Computed values

Calculations on CdCl2-type CoCl2 with HSEsol (remark: of the electrons alone, at long wavelengths) yield an optical refractive index of 1.80 and a n_max − n_min of 0.259. Experiment gives it a refractive index of 1.51 (at 630 nm).
With r2SCAN, we obtain for monteponite (CdO) (on the r2SCAN+D4 structure) (remark: of the electrons alone, at long wavelengths) an optical refractive index of 2.41 and a n_max − n_min of 0.000. When CdO (Fm-3m) is measured, the refractive index is 2.49 (at 671 nm, lithium light).
Calculations on CsCl-type CsI [Pm-3m, No. 221] with PBE0 (remark: of the electrons alone, at long wavelengths) yield an optical refractive index of 1.74 and a n_max − n_min of 0.000. Experiment gives it a refractive index of 1.8 (298 K, unactivated).
With r2SCAN+U with independent particles and r2SCAN+U's gap, at 589 nm, we obtain for orthorhombic LiFePO4 [Pnma, No. 62] (on the r2SCAN+U structure) an optical refractive index of 1.76 and a n_max − n_min of 0.0120. Measurements on it find a refractive index of 1.695 (triphylite, at 589 nm, middle principal value) and a size of the birefringence of 0.008 (triphylite).